DFT results

| compound | space group | case | method | remark | result | experiment |
|---|---|---|---|---|---|---|
| Ni2FeO2(BO3) ludwigite (111) surface | - | - | r2SCAN+U | - | γ_surf 1.35 J/m² | - |
| Mg4Ta2O9 | P3c1 | - | r²SCAN | - | magnetic moment 0.00 μB/atom | - |
| molybdenum(III) fluoride | R-3c | - | r²SCAN | - | volume 14.2 Å³ per atom | volume = 14.10 Å³/atom (diffraction) |
| Cu2CdSnTe3S | Cm | (010) surface | RPBE | relaxed again to a volume 9% larger than its try's | RPBE-calculated hydrogen adsorption energy ΔE_H* 0.48 eV | - |
| Ag3ScCl6 | R-3 | - | r²SCAN | - | magnetic moment 0.00 μB/atom | - |
| NbAsO4 | Pnna | - | HSE | - | volume 13.4 Å³ per atom | - |
| In3AsSe6 | Cm | - | HSE | - | calculated direct band gap 1.93 eV; bandgap calculated with spin–orbit coupling (SOC) 1.24 eV | - |
| table salt | P63/mmc | - | r²SCAN | - | volume 26.9 Å³ per atom | NaCl (Fm-3m): volume = 22.43 Å³/atom (298 K, diffraction) |
| HfIr3 | Pm-3m | (211) surface | r²SCAN | - | γ_surf 3.04 J/m² | - |
| La2Ni3Ir (10-11) surface | R-3m | NSP calculation | r²SCAN | - | vacuum work function 2.81 eV | - |
| Pd6S (10-11) surface | P-31c | - | RPBE | - | vacuum work function 4.54 eV | - |
| Sr4TiN4 | P-1 | - | HSE | - | calculated direct band gap 2.13 eV; bandgap calculated with spin–orbit coupling (SOC) 1.94 eV | - |
| KMgBi | P4/nmm | - | the study of doping limits (r2SCAN, against HSE06's band edges) | - | E_C − E_F at the n-type doping limit -0.67 eV; p-type Fermi level limit above E_v -0.61 eV | - |
| ScInS3 | Cmc21 | - | r2SCAN+rVV10 | - | interlayer slip barrier per unit area 3.71 meV/Å²; sliding energy barrier (higher value if there are two interlayer gaps) 3.71 meV/Å² | - |
| FeCo2 | I4/mmm | - | OFR2 | - | magnetic moment 2.06 μB/atom | - |
| ordered CdSe0.25S0.75 | Pmn21 | P replacing S (PS) | r2SCAN+rVV10, against HSE06's band edges | - | acceptor level position above E_v 0.82 eV; depth of the defect's deepest level from the nearer band edge 0.82 eV | - |